Simulation summary

GaLiPt (space group P6<sub>3</sub>/mmc)
functional: PBEsol
volume: 14.3 Å³/atom

BaFNiP (space group P4/nmm)
functional: PBEsol
volume: 18.1 Å³/atom

Be<sub>3</sub>Mg<sub>3</sub>Se<sub>4</sub>Te<sub>2</sub> (space group P3m1)
functional: r²SCAN+SOC
volume: 23.7 Å³/atom

AlBNSb (space group Pmm2)
functional: LDA
volume: 14.1 Å³/atom

AgInMn<sub>2</sub>Te<sub>4</sub> (space group I-42m)
functional: r²SCAN
volume: 32.6 Å³/atom

Au<sub>2</sub>MgY (space group P4/mmm)
functional: HSE06
volume: 20.6 Å³/atom

PtTiZr<sub>2</sub> (space group Ama2)
functional: r²SCAN
volume: 18.7 Å³/atom

ordered CrTe<sub>0.75</sub>Se<sub>1.25</sub> (space group R3)
functional: PBEsol
volume: 19.7 Å³/atom

lithium hydrogen selenide (LiHSe) (space group Cc), ε_[001] = +1.6%, uniaxial
functional: MN15
volume: 18.2 Å³/atom

Cl<sub>3</sub>IPbTl<sub>2</sub> (space group Cm)
functional: HSE06
volume: 40.4 Å³/atom

BaBrLuO<sub>6</sub> (space group P312)
functional: MACE-MPA-0 (machine-learned potential)
volume: 16.1 Å³/atom

Bi<sub>4</sub>PdRh (space group P2/m)
functional: HSE06
volume: 24.3 Å³/atom

hexagonal gallium phosphide
functional: PBEsol
volume: 20.1 Å³/atom
experiment: GaP (F-43m): volume 20.24 Å³/atom (diffraction)

AuBrO<sub>2</sub>Sr<sub>2</sub> (space group R-3m)
functional: r²SCAN
volume: 23.3 Å³/atom

In2GaNSb2 (space group P3m1), +1.5% biaxial strain in the (11-20) plane
functional: r²SCAN
volume: 26.4 Å³/atom

MgHgCdS3 (space group Imm2)
functional: r²SCAN
volume: 24.6 Å³/atom

CdHgSe<sub>3</sub>Zn (space group Cm)
functional: r²SCAN
volume: 26.9 Å³/atom

Nb<sub>2</sub>Ni (space group Fmmm)
functional: PBEsol
volume: 15.1 Å³/atom

Ba<sub>2</sub>SrY (space group Pmmm)
functional: PBEsol
volume: 45.8 Å³/atom

AlAsSSi (space group P3m1)
functional: PET-MAD-S 1.6+D3(BJ) (machine-learned potential)
volume: 22.1 Å³/atom

SnGe4C (space group I-4m2), at 2 GPa
functional: PBEsol
volume: 20.0 Å³/atom

ordered Cd<sub>0.25</sub>Zn<sub>0.75</sub>Te<sub>0.25</sub>Se<sub>0.75</sub> (space group Pm)
functional: MACE-MPA-0 (machine-learned potential)
volume: 26.7 Å³/atom

Ca<sub>3</sub>Cd<sub>2</sub>Se<sub>4</sub>Te (space group Cm)
functional: r²SCAN
volume: 26.4 Å³/atom

Al<sub>4</sub>Ru<sub>5</sub>Ta (space group P4/mmm)
functional: BLYP
volume: 14.8 Å³/atom

Al<sub>3</sub>BaZn (space group I4mm)
functional: MS-PBEl
volume: 22.9 Å³/atom

AgNi<sub>4</sub>Sc (space group F-43m)
functional: r²SCAN
volume: 12.9 Å³/atom

Ga4Si (space group I4/m)
functional: r²SCAN
volume: 17.3 Å³/atom

CdPb<sub>2</sub>SnTe<sub>4</sub> (space group R-3m)
functional: BEEF-vdW
volume: 34.1 Å³/atom

Ta5NbN6 (space group P-6)
functional: r²SCAN
volume: 11.4 Å³/atom

Pb<sub>3</sub>S<sub>3</sub>SeSn (space group R3m)
functional: MACE-MPA-0 (machine-learned potential)
volume: 27.4 Å³/atom

Bi4Sb2S3 (space group P-3m1), +2.25% biaxial strain in the (0001) plane
functional: rVV10
volume: 30.2 Å³/atom

ordered AlSnSe<sub>1.5</sub>S<sub>0.5</sub> (space group Fmm2)
functional: HSE06
volume: 25.9 Å³/atom